trigonal tellurium (space group #154) ((0001)-plane biaxial strain: -1.6%) was studied in r2SCAN+D3(BJ), where its cell volume per atom equals 33 Å3/atom. Experimentally, unstrained Te (P3221) has a volume of 33.77 Å³/atom (diffraction).
Within LDA, Ge11C (space group Cm) (remark: doubtful: it includes the strain energy of another functional's geometry) is found to have a formation enthalpy of 0.2 eV per atom.
Within GGA-PBEsol, Mg5ZnO6 (space group #12) ((001)-plane biaxial strain: +1.2%) is found to have a unit-cell edge length a of 15.69 Å, a lattice parameter b of 3.022 Å, a unit-cell parameter c of 5.144 Å, a ρ_calc of 4.100 g/cc, a ⟨dNN⟩ of 2.090 Å and a smallest first-neighbour distance of magnesium of 2.086 Å.
Within HSE, In4GaAlAs6 (space group #156) ((0001)-plane biaxial strain: +1.6%) is found to have a theoretical electronic band gap of 0.7 eV.
Within GGA-PBE, germanium monoselenide (space group #194) (remark: doubtful: it includes the strain energy of another functional's geometry) is found to have a formation enthalpy of -0.2 eV per atom. As measured, GeSe (Pnma) has a formation enthalpy of -50.3 kJ/mol (298.15 K, fluorine combustion calorimetry).
Within LDA (VWN), SrPbF4 (space group #129) is found to have a theoretical smallest direct gap of 4.115 eV.
BaCaSn2O6 (space group #123) was studied in MACE-MPA-0 (machine-learned potential), where its elastic constant C44 equals 69.52 GPa.
Within r²SCAN, FeV2O5 (space group #63) is found to have a net magnetization of 0.8 μB/atom.